Simulation summary

Compound; Symmetry; Functional; a [Å]; b-axis lattice constant [Å]; Length of lattice vector c [Å]; experiment
CsSc(SeO3)2; Pnma; r²SCAN+rVV10; 17.362; 5.621; 6.861; a = 17.48, b = 5.604, c = 6.992 Å (298 K, diffraction, on the paper's own axes)